DFT results

compound; space group; case; theory; average volume per atom [Å³/atom]; expt.
In1 Sb1 Te2; C2/m; under 1 GPa; MS-PBEl; 36.3; -
Be1 Cu2 S4 Si1; I-42m; -; DFT-r2SCAN; 16.6; -
Bi2 Se6 Sr3; R-3m; -1.2% axial strain in the [1-100] direction; rev-vdW-DF2; 29.7; -
Al5 Pd3 Ru3 Sn1; Cmm2; -; DFT-PBEsol; 14.2; -
cadmium carbodiimide; I-42d; -; DFT-PBEsol; 16.8; CdCN2 (R-3m): volume = 13.10 Å³/atom (diffraction)
Al1 Ga2 N3 Sn6; C2/m; -; DFT-r2SCAN; 18.9; -
Al2 N3 O1 Ta1; Immm; -; DFT-HSE06; 11.9; -
Co3 Ir1 Ni1; Imm2; (010) in-plane biaxial strain of -1%; rVV10; 11.8; -
AuSbTe2; Cmmm; -; DFT-HSE06; 26.8; -
C1 Si2 Ti2 V2; Cm; under 9 GPa; DFT-r2SCAN; 12.6; -
Ba2 F1 Lu1 O3; P4/nmm; -; DFT-PBEsol; 17.7; -
Mo3 Pt1 S4 Te4; R3m; -; MACE-MPA-0 (machine-learned potential); 22.8; -